[vdW-DF3-opt2] tetragonal KBH4: formation energy per atom = -0.4 eV/atom [measured: KBH4 (Fm-3m): formation enthalpy = -226.9 kJ/mol (single crystal, 298.15 K)]
[SCAN] Pb5S2I6 (#12): formation energy per atom = -0.6 eV/atom
[HSE06] CsGeB3O7 (#33): formation energy per atom = -2.3 eV/atom
[BLYP] tetragonal scheelite BiVO4 (I41/a): formation energy per atom = -2.0 eV/atom
[PBE] AlBr3 (#14) (remark: it relaxed far from the starting structure): formation energy per atom = -1.1 eV/atom [measured: formation enthalpy = -527.2 kJ/mol (monoclinic, 298 K)]
[RPBE] Sc5Si3 (#193): formation energy per atom = -0.7 eV/atom [measured: formation enthalpy = -719.1 kJ/mol (solute-solvent drop calorimetry at 1473 K)]
[PBE0] 2H-GaS: formation energy per atom = -0.8 eV/atom [measured: formation enthalpy = -46.4 kcal/mol (298 K, combustion calorimetry)]
[revPBE] theta-Fe4Al13: formation energy per atom = -0.3 eV/atom